defect chalcopyrite ZnAl2Te4 | r2SCAN meta-GGA | formation energy from the elements: -0.58 eV per atom
A15 V3Si (Pm-3n) | GGA-PBE | formation energy from the elements: -0.46 eV per atom [expt.: formation enthalpy -186 kJ/mol]
CaTl3 (Pm-3m) | DFT-LDA | formation energy from the elements: -0.33 eV per atom
Li2AuSn (F-43m) | PET-OMAD-S (machine-learned potential) | formation energy from the elements: -0.56 eV per atom
ZrVC2 (P4/mmm) | GGA-PBEsol | formation energy from the elements: -0.51 eV per atom
cubic ZnSe | PW91 | formation energy from the elements: -0.73 eV per atom [expt.: formation enthalpy -163 kJ/mol (298 K)]
HfSiC2 (P3m1) | AM05 | formation energy from the elements: -0.02 eV per atom
TiWAl2 (P4/mmm) | r2SCAN meta-GGA | formation energy from the elements: -0.17 eV per atom
CsRbO6Br2 (R3m) | LAK (remark: doubtful: it includes the strain energy of another functional's geometry) | formation energy from the elements: -0.82 eV per atom
WGeSi (I4mm) | r2SCAN meta-GGA | formation energy from the elements: -0.06 eV per atom
OsO2 (P42/mnm) | DFT-LDA | formation energy from the elements: -1.29 eV per atom [expt.: formation enthalpy -70.4 kcal/mol (298 K)]
NbSiC2 (R3m) | GGA-PBEsol | formation energy from the elements: 0.13 eV per atom
Zr2Si (I4/mcm) | SevenNet-l3i5 (machine-learned potential) | formation energy from the elements: -0.77 eV per atom [expt.: formation enthalpy -210 kJ/mol (298 K)]
NbSiAs (P4/nmm) | r2SCAN meta-GGA | formation energy from the elements: -0.65 eV per atom
Ta2WN3 (P-6) | MACE-MPA-0 (machine-learned potential) | formation energy from the elements: -0.71 eV per atom
Ca3CdO4 (Pm-3m) | GGA-PBEsol | formation energy from the elements: -2.59 eV per atom
ordered NaI0.75Cl0.25 (Pm-3m) | GGA-PBEsol | formation energy from the elements: -1.49 eV per atom
NbZr2CN2 (I4mm) | GGA-PBE (remark: doubtful: it includes the strain energy of another functional's geometry) | formation energy from the elements: -1.41 eV per atom
In2GaP2As (I-4m2) | vdW-DF-C09 | formation energy from the elements: -0.21 eV per atom
ordered In0.5Al0.5Sb (P-4m2) | DFT-LDA | formation energy from the elements: -0.12 eV per atom
ordered AlP0.5As0.5 (I-42d) | r2SCAN meta-GGA (remark: doubtful: it includes the strain energy of another functional's geometry) | formation energy from the elements: -0.69 eV per atom
Ag2In (R-3m) | revPBE | formation energy from the elements: 0.03 eV per atom
Mo3TiN4 (Pm-3m) | vdW-DF-cx | formation energy from the elements: -0.71 eV per atom
Cu2MoRu (P4/mmm) | GGA-PBEsol | formation energy from the elements: 0.28 eV per atom